{"compound": "KLiSr₂(O₂)F₄", "space_group": "#36", "method": "r2SCAN+rVV10", "volume [Å3/atom]": 14.9}
{"compound": "Sr₈Ca₇HgO₁₆", "space_group": "#69", "method": "r2SCAN0", "volume [Å3/atom]": 15.4}
{"compound": "KTaMo₂Se₆", "space_group": "#189", "method": "r2SCAN+rVV10", "volume [Å3/atom]": 25.1}
{"compound": "Ba₁₁Sb₄Te₅", "space_group": "#9", "method": "r2SCAN+rVV10", "volume [Å3/atom]": 42.1}
{"compound": "calcium strontium orthosilicate", "space_group": "#62", "method": "hybrid DFT (HSE06)", "volume [Å3/atom]": 15.0, "lab value": "SrCaSiO4 (Pna21): volume = 13.21 Å³/atom (diffraction)"}
{"compound": "Ca2Ge3O8", "space_group": "C2/m", "method": "DFT (r2SCAN)", "volume [Å3/atom]": 11.6}
{"compound": "Fe₂Cu", "space_group": "#12", "method": "DFT (r2SCAN)", "volume [Å3/atom]": 11.7}
{"compound": "La3CBi", "space_group": "Pm-3m", "method": "r2SCAN+rVV10", "volume [Å3/atom]": 28.1}
{"compound": "NbKrF₇", "space_group": "#14", "method": "r2SCAN+rVV10", "volume [Å3/atom]": 15.9}
{"compound": "copper tantalum nitride", "space_group": "#122", "method": "HSE06+D3", "volume [Å3/atom]": 12.3, "lab value": "CuTaN2 (R-3m): volume = 12.38 Å³/atom (293 K, diffraction)"}
{"compound": "HfPd₂Ag₂", "space_group": "#65", "method": "DFT-PBEsol", "volume [Å3/atom]": 16.2}
{"compound": "Nb₃AsS₃", "space_group": "#176", "method": "DFT (r2SCAN)", "volume [Å3/atom]": 20.3}
{"compound": "Ca₇Cd₄Sb₄Te₅", "space_group": "#164", "method": "r2SCAN+rVV10", "volume [Å3/atom]": 30.4}
{"compound": "AcInN₂", "space_group": "#62", "method": "DFT (r2SCAN)", "volume [Å3/atom]": 16.6}
{"compound": "La3YIr2", "space_group": "R-3m", "method": "DFT (r2SCAN)", "volume [Å3/atom]": 31.4}
{"compound": "Ir5Be3Si2", "space_group": "I4/m", "method": "DFT (r2SCAN)", "volume [Å3/atom]": 11.6}
{"compound": "HfTaSi", "space_group": "#189", "method": "DFT (r2SCAN)", "volume [Å3/atom]": 17.5}
{"compound": "eskolaite (chromium(III) oxide)", "method": "r2SCAN+U", "volume [Å3/atom]": 9.7, "lab value": "volume = 9.64 Å³/atom (diffraction)"}
{"compound": "Mg₈InBi₆", "space_group": "#148", "method": "r2SCAN+rVV10", "volume [Å3/atom]": 28.2}
{"compound": "HfTa₂B₂C₂", "space_group": "#166", "method": "DFT (r2SCAN)", "volume [Å3/atom]": 10.6}
{"compound": "Ta₆Al₇", "space_group": "#166", "method": "DFT (r2SCAN)", "volume [Å3/atom]": 16.1}
{"compound": "BaCaSi", "space_group": "P63mc", "method": "r2SCAN+rVV10", "volume [Å3/atom]": 32.6}
{"compound": "RbSc(CO₃)₂", "space_group": "#148", "method": "DFT (r2SCAN)", "volume [Å3/atom]": 13.6}
{"compound": "WNiPt", "space_group": "Pmmn", "method": "DFT (r2SCAN)", "volume [Å3/atom]": 13.7}